Calculated properties

At the DFT (PBE) level, a two-dimensional crystal of NiO (nickel oxide) (in-plane strain: -1%, biaxial) shows a mean distance to the nearest neighbour of 1.896 Å, a height between the outermost atoms of 0.000 Å, a shortest distance from O to its first shell of neighbours of 1.896 Å and a longest distance from O to its first shell of neighbours of 1.896 Å.
At the PET-OMat-S (machine-learned potential) level, orthorhombic Ti3Nb2WN6 in Cmmm shows a bulk modulus of 275 GPa.
At the DFT (PBE) level, monoclinic Cs3KAg2Sb2 in Pm (under biaxial strain of -3% in the (001) plane) shows a longest distance from Cs to its first shell of neighbours of 5.127 Å and a strain normal to the (001) plane of 4.374 %.
According to DFT-LDA, rhombohedral GeSb2Se4 in R3m has a formation energy of -0.21 eV/atom.
At the MACE-MPA-0 (machine-learned potential) level, tetragonal Ca2BiNbO6 in I4/m (remark: without LO-TO splitting) shows a highest zone-center phonon of 753 cm-1.
At the WC level, tetragonal TaNbCN in P4/mmm (under biaxial strain of -1.2% in the (100) plane) shows a calculated band gap of 0.00 eV.
At the PBE+D3(BJ) level, trigonal SnSbCl in P3m1 shows a lattice constant a of 4.344 Å, a lattice constant c of 5.496 Å, a density of 5.100 g/cm³, a mean distance to the nearest neighbour of 2.932 Å, a shortest distance from Sn to its first shell of neighbours of 2.827 Å and a longest distance from Sn to its first shell of neighbours of 3.142 Å.
At the SevenNet-0 (machine-learned potential) level, monoclinic LaTiFe4Si4 in C2/m shows a formation energy of -0.58 eV/atom.
At the DFT (PBEsol) level, orthorhombic TaTi3Si4 in Pmmm (uniaxially strained by -1% along [001]) shows a volume of 14.5 Å³/atom.
As measured, SrTiO3 (I4/mcm) has a band gap of 3.26 eV (perovskite, single crystal, 3 K, optical absorption). According to r2SCAN0, tetragonal strontium titanate has a calculated band gap of 4.52 eV.
According to PET-OMAD-S (machine-learned potential), PbZnSe2 in R-3m has a volume of 22.9 Å³/atom.
According to EAM (force field), orthorhombic CoNiCu in Imm2 (remark: without LO-TO splitting) has a highest zone-center phonon of 266 cm-1.